{"compound": "CsNaBr2", "space_group": "P4/nmm", "system": "on the lattice of CsAgBr2", "method": "GGA-PBEsol", "elastic stiffness c11 [GPa]": 2.19, "elastic stiffness c12 [GPa]": 46.16, "elastic stiffness c13 [GPa]": 8.93, "elastic stiffness c33 [GPa]": 35.28, "elastic stiffness c44 [GPa]": 2.67}
{"compound": "Ga6TeSe2S3", "space_group": "P3m1", "method": "LDA", "calculated bandgap energy [eV]": 0.0}
{"compound": "UCdO4", "space_group": "Cmmm", "system": "+0.8% uniaxial strain along [001]", "method": "PET-MAD-S 1.6 (machine-learned potential)", "cell volume per atom [Å³ per atom]": 14, "observed": "unstrained UCdO4 (Cmmm): volume 14.09 Å³/atom (diffraction)"}
{"compound": "Al4Ta2Sc", "space_group": "I4/mmm", "method": "r²SCAN", "cell volume per atom [Å³ per atom]": 18}
{"compound": "Cd3STe2", "space_group": "Imm2", "system": "-1% biaxial strain in the (001) plane", "method": "Stillinger-Weber (force field)", "elastic strain energy [meV/atom]": 1.360, "mean in-plane normal stress in the tension-positive convention [GPa]": -0.712}
{"compound": "InHgTeI", "space_group": "P3m1", "system": "biaxially strained by -1.6% in the (0001) plane", "method": "optB88-vdW", "electron band mass [m0]": 0.11}
{"compound": "In5PAs4", "space_group": "Imm2", "method": "GGA-PBEsol", "cell volume per atom [Å³ per atom]": 27}
{"compound": "Ni5Pt3Mn2", "space_group": "P4/mmm", "method": "GGA-PBEsol", "cell volume per atom [Å³ per atom]": 12}
{"compound": "GaIn4N4As", "space_group": "I-4m2", "method": "MACE-MPA-0 (machine-learned potential)", "E_form [eV/atom]": 0.0}
{"compound": "HfMo2TiO8", "space_group": "P2/m", "method": "WC", "magnetic moment [μB/atom]": 0.3}
{"compound": "GaAg2ZnLa4", "space_group": "R3m", "system": "R3m atomic arrangement with 25% mixed pairs", "method": "BEEF-vdW", "remark": "doubtful: it includes the strain energy of another functional's geometry", "E_form [eV/atom]": -0.4}
{"compound": "Zr4Cu3Ni5Sn4", "space_group": "P-43m", "method": "PET-OMat-S (machine-learned potential)", "lowest ω_opt(Γ) (< 0 if imaginary) [cm^-1]": 43.53}
{"compound": "MoCsSO6", "space_group": "P312", "method": "r²SCAN", "ρ [g/cc]": 4.179, "average nearest-neighbor distance ⟨d_NN⟩ [Å]": 1.866, "cell length a [Å]": 4.957, "unit cell dimension c [Å]": 6.665, "mean distance between the sulfur site and the 6 closest atoms [Å]": 1.682}
{"compound": "MnYbSb2", "space_group": "P4/nmm", "system": "up-down-up-down spin configuration", "method": "r²SCAN", "remark": "4f moments left out", "magnetic moment [μB/atom]": 0.0}
{"compound": "CoAlPb", "space_group": "Pnma", "method": "PET-OMat-S (machine-learned potential)", "E_form [eV/atom]": 0.0}
{"compound": "ZnCdSe2", "space_group": "P3m1", "system": "biaxially strained by -2.4% in the (0001) plane", "method": "GGA-PBEsol", "cell length a [Å]": 4.029, "unit cell dimension c [Å]": 6.962, "ρ [g/cc]": 5.696, "average nearest-neighbor distance ⟨d_NN⟩ [Å]": 2.475, "min. Zn–1NN distance [Å]": 2.429, "distance from zinc to the furthest atom in its first coordination sphere [Å]": 2.459}